Calculated properties

MoPdPt (Cmme), (2,2) superlattice; EAM (force field); bulk modulus 171 GPa
Al2AsP (P-3m1), (2,2) superlattice; PET-MAD-S 1.6 (machine-learned potential); formation energy -0.36 eV per atom
Y3PTe2 (P-3m1); MACE-MPA-0 (machine-learned potential); shear modulus (Hill average) 37.40 GPa; Young's modulus (Hill average) 94.50 GPa; elastic constant C11 120.8 GPa; elastic constant C12 33.74 GPa; elastic constant C13 50.38 GPa; elastic constant C33 89.84 GPa
LiBS2 (I-42d); DFT-HSE06; median energy of the optical transitions 7.907 eV
ZrTiSi2O8 (I-4m2), 1 + 1 superlattice; DFT-r2SCAN (remark: doubtful); electron effective mass 3.97 electron masses
MoWCoNi (P4/nmm), 1 + 1 superlattice; SCAN+rVV10 (remark: doubtful: it includes the strain energy of another functional's geometry); formation energy 0.06 eV per atom
MnCoN2 (P-4m2), (2,2) superlattice; DFT-r2SCAN (remark: doubtful); formation energy -0.13 eV per atom
wurtzite-derived Zn2PN3; DFT-HSE06; theoretical band gap 4.17 eV; vs experiment: band gap = 3.8 eV (powder, 295 K, diffuse reflectance)